- ZnNiPtO<sub>4</sub> [#74]: HSE06 hybrid DFT theoretical band gap 2.2 eV
- LaMgSiH [P4/nmm]: HSE06 hybrid DFT theoretical band gap 0.0 eV
- Ca<sub>3</sub>Au<sub>4</sub>Al<sub>4</sub> [#217]: r2SCAN meta-GGA theoretical band gap 0.0 eV
- LiCuIn<sub>2</sub>S<sub>4</sub> [#82]: HSE06 hybrid DFT theoretical band gap 2.0 eV
- Ti<sub>3</sub>Nb<sub>13</sub> [#38]: r2SCAN meta-GGA theoretical band gap 0.0 eV
- α-Si3N4 [P31c]: GW (G0W0@r²SCAN) theoretical band gap 7.0 eV [experimental value: optical gap 5.6 eV (powder, diffuse reflectance edge)]
- SrNiPuO6 [C2/c]: HSE06 hybrid DFT theoretical band gap 2.4 eV
- C8H20BNaO4 [P21212]: HSE06 hybrid DFT theoretical band gap 6.4 eV
- YFeGa<sub>2</sub> [#65]: r2SCAN meta-GGA theoretical band gap 0.0 eV
- Zr<sub>2</sub>AgAu [#51]: r2SCAN meta-GGA theoretical band gap 0.0 eV
- YMg<sub>14</sub>Hf [#38]: r2SCAN meta-GGA theoretical band gap 0.0 eV
- Tl4PoSe5 [I4/m]: HSE06 hybrid DFT theoretical band gap 0.0 eV
- KF<sub>2</sub> [#5]: HSE06 hybrid DFT theoretical band gap 4.3 eV
- Ba<sub>3</sub>YB<sub>9</sub>O<sub>18</sub> [#176]: HSE06 hybrid DFT theoretical band gap 7.1 eV
- MgV<sub>2</sub>O<sub>4</sub> [#2]: HSE06 hybrid DFT theoretical band gap 2.5 eV
- ScIr2Al [P4/mmm]: r2SCAN meta-GGA theoretical band gap 0.0 eV
- MnOs<sub>2</sub>O<sub>8</sub> [#2]: HSE06 hybrid DFT theoretical band gap 1.1 eV
- Na2Ba3(CN2)4 [P21/c]: r2SCAN meta-GGA theoretical band gap 3.8 eV
- C<sub>8</sub>H<sub>6</sub>ClNO [#14]: HSE06 hybrid DFT theoretical band gap 4.2 eV
- C<sub>30</sub>H<sub>26</sub>N<sub>12</sub>S<sub>2</sub> [#2]: HSE06 hybrid DFT theoretical band gap 1.2 eV
- C<sub>15</sub>H<sub>7</sub>NO<sub>3</sub> [#4]: HSE06 hybrid DFT theoretical band gap 2.1 eV
- Tl<sub>2</sub>Hg<sub>2</sub>RhO<sub>6</sub> [#12]: r2SCAN meta-GGA theoretical band gap 0.0 eV
- Ca<sub>2</sub>PdZn<sub>5</sub> [#63]: r2SCAN meta-GGA theoretical band gap 0.0 eV
- lutetium nickelate [#74]: HSE06 hybrid DFT theoretical band gap 0.0 eV
- PdAg<sub>4</sub> [#12]: r2SCAN meta-GGA theoretical band gap 0.0 eV
- orthorhombic Cu2HgSnTe2S2 [Fmm2, No. 42]: r²SCAN+rVV10 theoretical band gap 0.0 eV
- PuAsN [Cmcm]: HSE06 hybrid DFT theoretical band gap 0.0 eV
- CsBe<sub>2</sub>F<sub>5</sub> [#5]: r2SCAN meta-GGA theoretical band gap 8.1 eV
- K<sub>2</sub>YBiTe<sub>4</sub> [#10]: r²SCAN+rVV10 theoretical band gap 1.9 eV
- trigonal AcUHfO6 [P-31c]: HSE06 hybrid DFT theoretical band gap 3.9 eV
- Pb<sub>4</sub>Pt<sub>2</sub>Sb<sub>2</sub>O<sub>13</sub> [#44]: HSE06 hybrid DFT theoretical band gap 1.3 eV
- ZrNiBC [#129]: r2SCAN meta-GGA theoretical band gap 0.0 eV